{"compound": "monoclinic ordered Sb₂Se₀.₅Te₂.₅", "space_group": "C2/m, No. 12", "system": "-1% uniaxial strain along [100]", "method": "LDA", "strain energy [meV/atom]": 0.399, "uniaxial tensile stress (negative in compression) [GPa]": -0.411}
{"compound": "cubic MgIr₂O₄", "space_group": "Fd-3m, No. 227", "system": "+2% biaxial strain in the (001) plane", "method": "GGA-PBEsol", "cell volume per atom [Å^3/atom]": 11.7}
{"compound": "rhombohedral ordered In₀.₅Ga₀.₅P₀.₅As₀.₅", "space_group": "R3m, No. 160", "system": "+0.75% biaxial strain in the (0001) plane", "method": "LDA", "cell volume per atom [Å^3/atom]": 23.7}
{"compound": "gold", "method": "PBE+D3", "transverse elastic wave velocity in the polycrystal [km s⁻¹]": 1.007, "θD^el [K]": 132.3, "experiment": "transverse speed of sound = 1.2 km/s (polycrystal, 295 K), Debye temperature = 165 K (fcc)"}